Computed values

TmRbO2 (R-3m)
functional: DFT (PBE)
volume: 16.8 Å³/atom
expt.: volume = 16.57 Å³/atom (diffraction)